B3LYP gives BaN$_{6}$ in P2$_{1}$/m a formation energy from the elements of -0.1 eV per atom. Experiment gives it a formation enthalpy of -0.033 eV/atom (298.15 K). r²SCAN+rVV10 predicts that GdPd in Cmcm has a V/N of 22 Å³/atom. Experimentally, it has a volume of 22.41 Å³/atom (diffraction). SCAN predicts that Hg$_{3}$Se$_{4}$Tl$_{2}$ in C2/c has a V/N of 29 Å³/atom. When Hg3Se4Tl2 (C2/c) is measured, the volume is 27.26 Å³/atom (293 K, diffraction). r²SCAN0 predicts that fluorite-type AuGa$_{2}$ has a unit-cell edge length a of 6.033 Å. In experiments on AuGa2 (Fm-3m), a = 6.07 Å (fluorite type (C1)). DFT-LDA predicts that hexagonal B$_{2}$Ti has a compression modulus of 280 GPa. As measured, it has a bulk modulus of 246 GPa (ceramic, average over several tests, plate impact tests). rev-vdW-DF2 gives L12 Mn3Ir in Pm-3m a formation energy from the elements of -0.2 eV per atom. HSEsol gives Ba$_{9}$O$_{30}$SrTi$_{10}$ in P4 a theoretical E$_{g}$ of 3.3 eV. G0W0@r²SCAN predicts that inverse spinel In$_{2}$MgS$_{4}$ in Imma (based on the r2SCAN crystal structure) has a theoretical smallest direct gap of 2.29 eV. revTPSS predicts that Ba$_{3}$O$_{8}$V$_{2}$ in R$\bar{3}$m (remark: without LO-TO splitting) has a highest Γ-point phonon frequency of 849 1/cm. rVV10 gives L10 FePt in P4/mmm a magnetic moment per atom of 1.6 μ_B/atom. When it is measured, the net moment is 1.7 μB/atom. DFT (PBE) gives B2 GaRu a formation energy from the elements of -0.3 eV per atom. As measured, it has a formation enthalpy of -70.8 kJ/mol, or -0.3669 eV/atom (powder, high-temperature direct synthesis calorimetry). r²SCAN+D3 predicts that As$_{3}$Sn$_{4}$ in R$\bar{3}$m (remark: the same as without the splitting, since it is a metal in r²SCAN+D3) has a top Γ-point phonon frequency ν$_{max}$ with the long-range dipole-dipole (LO-TO) correction of 173 1/cm.